Simulation summary

| Formula | Space group | System | Functional | Remark | Result | lab value |
|---|---|---|---|---|---|---|
| ZrAgAl | - | (001) slab, thickness t ≈ 11 Å (ordered-cell indices), Au substitution at the outermost Ag sites | HSE | - | electron work function 3.9 eV | - |
| NbPtS2Se2 | Pm | 2D slab, 2L | HSEsol | - | D(E) averaged from about 0.2 eV below to about 0.2 eV above EF 0.401 states/eV per atom | - |
| Ru4Pt3 | I4/mmm | - | PET-MAD-S 1.6 (machine-learned potential) | - | stiffness matrix element C44 116.2 GPa; polycrystalline Poisson's ratio ν (Hill average) 0.297; polycrystalline longitudinal sound velocity 5.114 km/s; transverse elastic wave velocity in the polycrystal 2.749 km/s; θD^el 376.9 K | - |
| CoO8Cl2 | - | sulfur replacing chlorine (S(Cl)) in a sheet, substituted fraction x = 1/6 | GGA-PBEsol | doubtful | electron work function 7.2 eV | - |
| Cd4SiGeSe8 | Amm2 | - | GGA-PBEsol | doubtful | reciprocal of the direction-averaged inverse hole effective mass 0.757 m₀ | - |
| VB3 | C2/m | neutral vanadium vacancy defect (Va(V)), periodic cell with 24 atoms | GGA-PBEsol | - | D(E) averaged from about 0.4 eV below to about 0.4 eV above EF 0.234 states/eV per atom | - |
| SrSi7P10 | P1 | tellurium replacing phosphorus (Te(P)) (site 10 of 10), 10% Te-doped | LAK | - | calculated largest energy gap near the Fermi level 0.812 eV; calculated gap between the highest occupied and lowest unoccupied levels 0.000 eV | - |
| MoCrPt14 | P4/mmm | - | r²SCAN-L | - | D(E) averaged from about 0.4 eV below to about 0.4 eV above EF 1.112 states/eV per atom; spin polarization around the Fermi energy 14.05 %; largest local magnetic moment (spin contribution) 2.890 μ_B | - |
| PVS4 | P-1 | neutral sulfur interstitial (S(i)), periodic cell with 36 atoms | rVV10 | doubtful | largest displacement of a host atom 0.711 Å | - |
| pyroxene-type BiGaO3 | - | arsenic replacing gallium (As(Ga)), 25% As-doped | PBEsol0 | - | calculated largest energy gap near the Fermi level 4.400 eV; calculated gap between the highest occupied and lowest unoccupied levels 4.400 eV | - |
| YGa3Al2(11-20) slab | P-3m1 | 11.3 Å thick film | WC | - | D(E) averaged from about 0.2 eV below to about 0.2 eV above EF 0.532 states/eV per atom | - |
| MgMnP(100) slab | P4/nmm | 7.4 Å thick film | r²SCAN | - | net magnetic moment μ 1.0 μB per atom | - |
| MgZn2O3 | P-3m1 | neutral Mg vacancy, 48-atom cell | r²SCAN | doubtful | calculated largest energy gap near the Fermi level 2.343 eV | MgZn2O3 (alloy, P63mc): band gap 3.99 eV (film, optical transmission) |
| IrPtGe | F-43m | copper replacing platinum (Cu(Pt)), substituted fraction x = 1/8 | r²SCAN | - | D(E) averaged from about 0.4 eV below to about 0.4 eV above EF 0.318 states/eV per atom | - |
| TaCo3(0001) slab | P63/mmc | 6.2 Å thick film | HSE | - | D(E) averaged from about 0.2 eV below to about 0.2 eV above EF 0.203 states/eV per atom; spin polarization around the Fermi energy -48.61 %; largest local magnetic moment (spin contribution) 1.637 μ_B | - |
| V2Ir3Al | P4/mmm | tin replacing aluminum (Sn(Al)), substituted fraction x = 1/4 | GGA-PBEsol | - | ΔE_sub 2.2 eV | - |